Q: What does LDA give for SnF4 in I4/mmm (+1.6% biaxial strain in the (001) plane)?
A: The volume is 13 Å³/atom.
Experiment gives unstrained SnF4 (I4/mmm) a volume of 13.01 Å³/atom (diffraction).

Task: estimate the PBE+D3(BJ) result for PNbS4 in Cm.
Answer: volume 18 Å³/atom

Task: estimate the PBE result for Ni6BPb2 in P-62m.
Answer: volume 14 Å³/atom

Q: What does PBE give for Mn2GaSn2 in Cmce?
A: The volume is 17 Å³/atom.

Task: estimate the MACE-MPA-0 (machine-learned potential) result for WRhCd2 in Fm-3m.
Answer: volume 18 Å³/atom

Task: estimate the PET-OMat-S (machine-learned potential) result for TiSi4C5 in I-4m2.
Answer: volume 11 Å³/atom

Q: What does PET-OMat-S (machine-learned potential) give for rock-salt LaP in Fm-3m?
A: The volume is 28 Å³/atom.
Experiment gives it a volume of 27.34 Å³/atom (diffraction).

Task: estimate the PET-OMat-S (machine-learned potential) result for CdHgZn2S4 in P1 (P1 order with 54% unlike pairs).
Answer: volume 23 Å³/atom

Q: What does PBE give for CsRbPtCl6 in F-43m (at 4.5 GPa)?
A: The volume is 25 Å³/atom.

Task: estimate the SevenNet-l3i5+D3(BJ) (machine-learned potential) result for Sb2Se3 in C2/m.
Answer: volume 26 Å³/atom
Experiment gives Sb2Se3 (Pnma) a volume of 26.92 Å³/atom (diffraction).

Q: What does optB88-vdW give for NbMoSi4 in Cmme?
A: The volume is 15 Å³/atom.

Task: estimate the PBE+D3(BJ) result for WVS4 in P-3m1 (-2% biaxial strain in the (0001) plane).
Answer: volume 16 Å³/atom

Q: What does PBE+D3(BJ) give for Al2AsSb in R3m (-1.5% biaxial strain in the (0001) plane)?
A: The volume is 25 Å³/atom.

Q: What does r²SCAN give for HfZr3C4 in Pm-3m (+2.4% biaxial strain in the (110) plane)?
A: The volume is 13 Å³/atom.

Q: What does MACE-MPA-0 (machine-learned potential) give for half-Heusler ScPtSb?
A: The volume is 22 Å³/atom.

Q: What does rigid-ion Morse (force field) give for Mg4Zn3O7 in R-3m (+3% uniaxial strain along [1-100])?
A: The volume is 9 Å³/atom.

Task: estimate the PBEsol result for NaMnVF6 in P42nm (+0.5% biaxial strain in the (001) plane).
Answer: volume 13 Å³/atom

Task: estimate the PET-OMat-S (machine-learned potential) result for YBaCuFeO5 in P4mm (-0.5% biaxial strain in the (001) plane).
Answer: volume 13 Å³/atom

Q: What does SevenNet-0 (machine-learned potential) give for stannite Cu2HgSnS4?
A: The volume is 22 Å³/atom.

Task: estimate the PBEsol result for Ta2NbSi6 in C222 (+1% biaxial strain in the (001) plane).
Answer: volume 15 Å³/atom

Task: estimate the PBE+U result for Dy5Eu5Ge6 in Amm2.
Answer: volume 28 Å³/atom

Q: What does PBE give for Cd2SSe in P4/mmm?
A: The volume is 22 Å³/atom.

Task: estimate the PBEsol result for ReMoO6 in P4mm.
Answer: volume 14 Å³/atom

Q: What does PET-OMat-S+D3(BJ) (machine-learned potential) give for MgCd3Zn2S6 in P3m1 (+2% biaxial strain in the (0001) plane)?
A: The volume is 23 Å³/atom.